Cs2PdI6 (space group I4/mmm, No. 139) by MACE-MPA-0 (machine-learned potential) -> enthalpy of formation -1.0 eV/atom
B6Sb (space group R-3m) by PET-OMAD-S (machine-learned potential) -> enthalpy of formation 0.0 eV/atom
In2GaAlSe6 (space group R3, No. 146) by PBE (remark: doubtful: it includes the strain energy of another functional's geometry) -> enthalpy of formation -0.5 eV/atom
AuCu I by PBE -> enthalpy of formation -0.1 eV/atom [experiment: formation enthalpy = -18 kJ/mol, or -0.0932 eV per atom (at 320 K, by liquid tin solution calorimetry)]
Cd2AsCl (space group P-6m2, No. 187) by PET-OMat-S (machine-learned potential) -> enthalpy of formation -0.3 eV/atom
Lu3Mn9Ni2 (space group Immm, No. 71) by PBE -> enthalpy of formation 0.0 eV/atom
BiGaO3 (space group R-3c, No. 167) by PBE+D3 -> enthalpy of formation -1.5 eV/atom
V2Hf2S7Se (space group P3m1, No. 156) by r2SCAN (remark: doubtful: it includes the strain energy of another functional's geometry) -> enthalpy of formation -1.3 eV/atom
Ag2CuIn (space group P4/mmm, No. 123) by PBEsol -> enthalpy of formation 0.0 eV/atom
cubic potassium niobium oxide by PBE (remark: doubtful: it includes the strain energy of another functional's geometry) -> enthalpy of formation -2.5 eV/atom [experiment: KNbO3 (orthorhombic perovskite, Amm2): formation enthalpy = -1336 kJ/mol (powder, 298 K, oxide melt solution calorimetry with thermochemical cycle)]
NiCu9 (space group P-6m2, No. 187) by PBEsol -> enthalpy of formation 0.0 eV/atom
Eu2SnBi3 (space group P6_3/mmc, No. 194) by PBE+U -> enthalpy of formation -0.4 eV/atom
InGa2P3 (space group P3m1) by LDA -> enthalpy of formation -0.3 eV/atom
BaBi2V2O9 (space group Cmc21) by PBE+U -> enthalpy of formation -2.3 eV/atom
body-centered tetragonal zinc(II) oxide by PBE+D2 (remark: doubtful: it includes the strain energy of another functional's geometry) -> enthalpy of formation -1.5 eV/atom [experiment: ZnO (P63mc): formation enthalpy = -83.17 kcal/mol (powder, 298 K, inactive, BET 0.5 m2/g)]
Na2LiTe3 (space group Cmcm) by r2SCAN (remark: doubtful: it includes the strain energy of another functional's geometry) -> enthalpy of formation -0.8 eV/atom
Ca3PH3 (space group Pm-3m, No. 221) by SevenNet-0 (machine-learned potential) -> enthalpy of formation -0.6 eV/atom
ScB3N4 (space group Imm2, No. 44) by r2SCAN (remark: doubtful: it includes the strain energy of another functional's geometry) -> enthalpy of formation -0.6 eV/atom
Sb2AlGaN4 (space group Pm) by vdW-DF-cx (remark: doubtful: it includes the strain energy of another functional's geometry) -> enthalpy of formation -0.2 eV/atom
HfTaSi (space group Pnma, No. 62) by PBEsol -> enthalpy of formation -0.7 eV/atom
TiV2RuO6 (space group R3, No. 146) by PBEsol -> enthalpy of formation -2.2 eV/atom
NbW (space group R-3m, No. 166) by MACE-MPA-0 (machine-learned potential) -> enthalpy of formation 0.3 eV/atom
Pb3HfTi2O9 (space group Cmmm, No. 65) by SevenNet-0+D3(BJ) (machine-learned potential) -> enthalpy of formation -2.5 eV/atom
ThPt2Ge2 (space group P4/nmm, No. 129) by AM05 (remark: doubtful: it includes the strain energy of another functional's geometry) -> enthalpy of formation -1.0 eV/atom